Simulation summary

PET-OMat-S (machine-learned potential) gives the (010) facet of rubidium potassium selenide RbKSe5 in #8 (slab thickness = 21.0 Å) a surface energy of 0.18 J/m².

r2SCAN gives the (110) facet of Ca-Mg-Sc compound Ca4Mg5Sc in #123 (slab thickness = 8.0 Å) a surface energy of 0.70 J/m².

r²SCAN+D4 predicts that a neutral Cd vacancy (site 4 of 4) in Cd4Hg3Se2Te5 in P1 (28-atom cell, from the pure elements) has a formation energy of 2.59 eV.

HISS gives o-silicon diphosphide in #62 a calculated smallest direct gap of 2.341 eV and a hole mass (harmonic mean over directions) of 0.708 m_e. In experiments on it, the smallest direct gap is 2.26 eV (orthorhombic layered, polarisation-resolved reflectance contrast).